Calculated properties

orthorhombic FeSeO₄ (iron(II) selenate) (#63)
functional: r2SCAN+U
largest atomic moment: 3.45 μB
magnetisation: 0.00 T
lead of parallel spins over the best other order: -11 meV per magnetic atom

monoclinic Na₄Mn₂(P₂O₇)F₆ (#13)
functional: r2SCAN+U
remark: the magnetic order is undecided
largest atomic moment: 3.29 μB
magnetisation: 0.00 T
lead of parallel spins over the best other order: -2 meV per magnetic atom

τ-MnAl (P4/mmm)
functional: r2SCAN
largest atomic moment: 3.16 μB
magnetisation: 0.00 T
size of the spin polarisation at Fermi level: 0.0 %
lead of parallel spins over the best other order: -48 meV per magnetic atom
lab value: MnAl (L1_0, P4/mmm): saturation magnetisation 0.704 T; MnAl (τ, P4/mmm): ordered moment 1.94 μB (for Mn)

KFe2F5 (I4/mmm)
functional: r2SCAN+U
largest atomic moment: 3.40 μB
magnetisation: 0.00 T
lead of parallel spins over the best other order: -31.6 meV per magnetic atom

tetragonal UNSe (#129)
functional: PBE
largest atomic moment: 0.92 μB
magnetisation: 0.23 T
size of the spin polarisation at Fermi level: 99 %
lead of parallel spins over the best other order: 7 meV per magnetic atom

tetragonal V₂Fe₄ZnGe (#123)
functional: r2SCAN
largest atomic moment: 1.87 μB
magnetisation: 0.00 T
size of the spin polarisation at Fermi level: 0.0 %

CdV2SBr4 (P-3m1)
functional: r2SCAN+rVV10
largest atomic moment: 2.41 μB
magnetisation: 0.00 T
lead of parallel spins over the best other order: -165.3 meV per magnetic atom

tetragonal LiNiCrF₆ (#102)
functional: PBE
largest atomic moment: 2.35 μB
magnetisation: 0.12 T
lead of parallel spins over the best other order: -25.2 meV per magnetic atom

monoclinic La₂NiRuO₆ (#14)
functional: r2SCAN
largest atomic moment: 1.57 μB

popovite (Cu₅O₂(AsO₄)₂)
functional: r2SCAN
largest atomic moment: 0.65 μB
magnetisation: 0.00 T
lead of parallel spins over the best other order: -13 meV per magnetic atom

monoclinic CoMnIn₂O₆ (#14)
functional: r2SCAN+U
largest atomic moment: 2.75 μB
magnetisation: 0.66 T
lead of parallel spins over the best other order: 9 meV per magnetic atom

orthorhombic NaLiFeO₃ (#43)
functional: r2SCAN+U
remark: the magnetic order is undecided
largest atomic moment: 3.96 μB
lead of parallel spins over the best other order: -2.8 meV per magnetic atom

Li4MnGaSb3 (Pmmn)
functional: r2SCAN+rVV10
largest atomic moment: 4.20 μB
magnetisation: 0.00 T
lead of parallel spins over the best other order: -319 meV per magnetic atom

monoclinic Mn₃ReO₆ (#14)
functional: r2SCAN+U
largest atomic moment: 4.13 μB
magnetisation: 0.00 T
lead of parallel spins over the best other order: -23 meV per magnetic atom
lab value: ordered moment 4.5 μB (for Mn, 10 K, powder neutron diffraction)

AlRhF8 (C2/m)
functional: r2SCAN
largest atomic moment: 0.89 μB
magnetisation: 0.00 T
lead of parallel spins over the best other order: -2 meV per magnetic atom

FeNiGe (Pnma)
functional: PBE
largest atomic moment: 2.02 μB
magnetisation: 0.00 T
size of the spin polarisation at Fermi level: 0.0 %
lead of parallel spins over the best other order: -17 meV per magnetic atom

monoclinic CuFe₂CrS₅ (#6)
functional: r2SCAN
largest atomic moment: 3.46 μB
magnetisation: 0.00 T
size of the spin polarisation at Fermi level: 0.0 %
lead of parallel spins over the best other order: -188 meV per magnetic atom

cubic K₂TiIrO₆ (#225)
functional: r2SCAN
largest atomic moment: 0.78 μB
magnetisation: 0.00 T
size of the spin polarisation at Fermi level: 0.0 %
lead of parallel spins over the best other order: -128.6 meV per magnetic atom

MoOsSi (Pnma)
functional: r2SCAN
largest atomic moment: 0.73 μB
magnetisation: 0.00 T
size of the spin polarisation at Fermi level: 0.0 %
lead of parallel spins over the best other order: -20 meV per magnetic atom

MnPdSb (P4/nmm)
functional: r2SCAN
largest atomic moment: 4.19 μB
magnetisation: 0.85 T
size of the spin polarisation at Fermi level: 30 %
lead of parallel spins over the best other order: 51 meV per magnetic atom
lab value: MnPdSb (F-43m): ordered moment 3.95 μB (for Mn, XMCD sum rules), net moment 1.32 μB/atom

trigonal Mn₇Ni₂Bi₈ (#164)
functional: r2SCAN+rVV10
largest atomic moment: 4.06 μB
magnetisation: 0.81 T
size of the spin polarisation at Fermi level: 15 %
lead of parallel spins over the best other order: 55 meV per magnetic atom

trigonal Ni₄O₅ (#164)
functional: r2SCAN
largest atomic moment: 1.55 μB
magnetisation: 0.00 T
size of the spin polarisation at Fermi level: 0.0 %
lead of parallel spins over the best other order: -68.6 meV per magnetic atom

triclinic Tl₃Mo₂Br₉ (#1)
functional: r2SCAN+rVV10
largest atomic moment: 1.84 μB
magnetisation: 0.00 T
lead of parallel spins over the best other order: -168 meV per magnetic atom

orthorhombic YCoGa₂ (#63)
functional: r2SCAN
largest atomic moment: 0.91 μB
magnetisation: 0.00 T
size of the spin polarisation at Fermi level: 0.0 %
lead of parallel spins over the best other order: -14 meV per magnetic atom